Calculated properties

* K2In (space group P6/mmm): HSE06 volume per atom 42 Å³ per atom
* C$_{17}$H$_{13}$F$_3$O$_5$S (space group P$\bar{1}$), at 2 GPa: r²SCAN+D3(BJ) volume per atom 9 Å³ per atom [experiment: C17H13F3O5S (P-1) at ambient pressure: volume = 10.85 Å³/atom (273 K, diffraction)]